cubic RbBH4 (space group No. 216), (001) surface, 17.4 Å thick by DFT (r2SCAN) → computed band gap 6.36 eV
BiSbTe3 (space group No. 12) by PBE+D3(BJ) (remark: doubtful: the gap is so narrow that the bands may be crossed or inverted) → computed band gap 0.08 eV
CsBSe3 (space group No. 14), (001) surface, 6.1 Å thick by HSE06@PBE → computed band gap 2.53 eV
AgAsO2 (space group C2), (001) surface, 6.3 Å film by HSE06@PBE → computed band gap 3.53 eV
PbSnSe2 (space group No. 25) by hybrid DFT (HSE06) → computed band gap 0.00 eV
Sc5AlN6 (space group No. 12) by DFT (PBE) (remark: doubtful: the gap is so narrow that the bands may be crossed or inverted) → computed band gap 0.10 eV
tetragonal BiOI, two-dimensional structure, 1 ML by rev-vdW-DF2 → computed band gap 1.51 eV [experimental value: bulk BiOI (matlockite, P4/nmm): band gap = 1.74 eV (indirect)]
hexagonal close-packed Li, (0001) surface, 10.2 Å thick by DFT-LDA → computed band gap 0.00 eV [experimental value: bulk Li (phase not stated): band gap = 0 eV (a metal, no gap)]
rock-salt MgO, (110) surface, 9.0 Å thick by PBE0@PBE → computed band gap 4.32 eV [experimental value: bulk MgO (Fm-3m): band gap = 7.8 eV (direct)]
alpha-cristobalite GeO2 (space group P41212) by WC → computed band gap 3.53 eV [experimental value: GeO2 (rutile, P42/mnm): optical gap = 5.35 eV (direct-allowed transition)]
fluorite-type CoSi2 (space group Fm-3m), (111) surface, 15.5 Å film by DFT-LDA → computed band gap 0.00 eV
rock-salt AgCl, (001) surface, 8.4 Å thick by DFT (PBEsol) → computed band gap 1.20 eV [experimental value: bulk AgCl (Fm-3m): band gap = 3.2 eV (indirect)]
HfO2 (space group No. 29) by DFT-LDA → computed band gap 4.17 eV [experimental value: HfO2 (P21/c): band gap = 5.9 eV]
TaNbN2 (space group Amm2), (100) surface, 13.3 Å film by hybrid DFT (HSE06) → computed band gap 0.00 eV
MgIn2S4 (space group Fd-3m) by hybrid DFT (HSE06) → computed band gap 2.72 eV
hexagonal LaCl3 (space group No. 176), (0001) surface, 8.8 Å thick by hybrid DFT (HSE06) → computed band gap 5.81 eV [experimental value: bulk LaCl3 (P63/m): band gap = 7.0 eV]
MgZn3O4 (space group No. 6) by DFT (PBEsol) → computed band gap 1.22 eV [experimental value: MgZn3O4 (alloy, P63mc): band gap = 3.83 eV (film, optical absorption)]
MgCd2SeTe2 (space group P3m1), (11-20) surface, 6.7 Å film by HSE06@PBE → computed band gap 2.51 eV
Ti2PbBiO6 (space group No. 146), two-dimensional structure, number of layers: 2 by DFT-LDA → computed band gap 0.00 eV
Cs2S3 (space group No. 36), (100) surface, 3.9 Å thick by DFT (PBE) → computed band gap 1.53 eV
rock-salt PbTe by hybrid DFT (HSE06) → computed band gap 1.20 eV [experimental value: band gap = 0.29 eV (powder, diffuse reflectance)]
Cd3SSeTe (space group No. 156), (11-20) surface, 6.6 Å thick by PBE+D3(BJ) → computed band gap 1.55 eV
fcc Cu, (111) surface, 10.3 Å thick by PBEsol+D3(BJ) → computed band gap 0.00 eV [experimental value: bulk Cu (Fm-3m): band gap = 0 eV (a metal, no gap)]
SnGe5 (space group C2/m), (001) surface, 10.7 Å film, hydrogen-capped by HSEsol → computed band gap 1.08 eV
YSc5N6 (space group No. 10) by DFT (r2SCAN) → computed band gap 0.36 eV
InAlN2 (space group No. 160) by HSE06@PBE → computed band gap 1.93 eV [experimental value: Al0.5In0.5N (alloy, wurtzite, P63mc): optical gap = 2.56 eV (film, sputtered on sapphire, degenerate n-type 10^20-10^21 cm-3, Burstein-Moss shifted)]
Li6VBr7Cl (space group No. 107) by rSCAN → computed band gap 2.34 eV
Ru, (10-10)-oriented film, ca. 9 Å thick, outermost ruthenium exchanged for nickel by DFT (PBE) → computed band gap 0.00 eV
ZnInGaTe4 (space group No. 82) by HSE06@PBE → computed band gap 1.51 eV
Ba2LaTaO6 (space group No. 12) by DFT (PBEsol) → computed band gap 3.60 eV
Cd3S2Se (space group No. 156) by PBE+D3(BJ) → computed band gap 0.65 eV
Hf4TiCrN6 (space group No. 65) by DFT (PBE) → computed band gap 0.00 eV